First-principles data

We ran PBEsol on Be1 Cd2 S2 Te1 (space group P3m1) and found that its lowest optical phonon at the zone centre (negative if imaginary) is 32.03 cm⁻¹.

When As2 Be1 K2 Rb2 (space group R-3m) is calculated with PBEsol, the elastic constant C33 is 39.77 GPa, the elastic constant C44 is 3.16 GPa, the highest zone-centre vibration of the computed cell is 776.0 cm⁻¹, the Poisson's ratio (Hill average) is 0.325, the longitudinal speed of sound in a polycrystal is 3.035 km/s and the transverse speed of sound in a polycrystal is 1.546 km/s.

When Sr2Fe2OS2Cl2 (space group I4/mmm) (+2% uniaxial strain along [001]) is calculated with v2-sregTM, the density of states within about 0.2 eV of the Fermi level is 0.430 states/eV per atom, the spin polarisation near the Fermi level is -55.62 % and the largest spin moment on one atom is 3.510 μB.

When PtNiCuAl3 (space group P4mm) is calculated with rev-vdW-DF2, the density of states within about 0.2 eV of the Fermi level is 0.303 states/eV per atom.

When Cl4 Cs2 Yb1 (space group I4/mmm) ((001) in-plane biaxial strain of +1.5%, no out-of-plane cell relaxation) is calculated with HSE06 (remark: without LO-TO splitting), the highest zone-center phonon frequency is 206 cm⁻¹.

When Co1 Lu2 Ni3 (space group R-3m) is calculated with PBEsol, the calculated band gap is 0.0 eV.

When Al4GeAs2Se (space group I-42m) is calculated with GW (G0W0 from HSE06), the calculated band gap is 2.1 eV.

When LaSF (space group P63/mmc) is calculated with PBEsol+SOC, the calculated band gap is 1.8 eV. When LaSF (P4/nmm) is measured, the band gap is 2.71 eV (powder, diffuse reflectance).

We ran PET-OMat-S (machine-learned potential) on Cr3 Hf2 Mn1 (space group R-3m) (uniaxial strain ∥ [11-20]: +3.6%) (remark: without LO-TO splitting) and found that its highest zone-center phonon frequency is 335 cm⁻¹.

We ran LDA on Cs3K2AgSb2 (space group R-3m) and found that its lowest optical phonon at the zone centre (negative if imaginary) is 36.76 cm⁻¹.

When Au1 Nb2 Pt1 (space group I4/mmm) is calculated with PBEsol+DMFT, the largest lasting moment of a d shell in the paramagnet is 0.106 μB, the largest instantaneous moment of a d shell is 1.739 μB and the mass enhancement of the quasiparticles is 1.093.

We ran r²SCAN on Mo1 N6 Ti5 (space group P4/mmm) and found that its density of states within about 0.4 eV of the Fermi level is 0.471 states/eV per atom.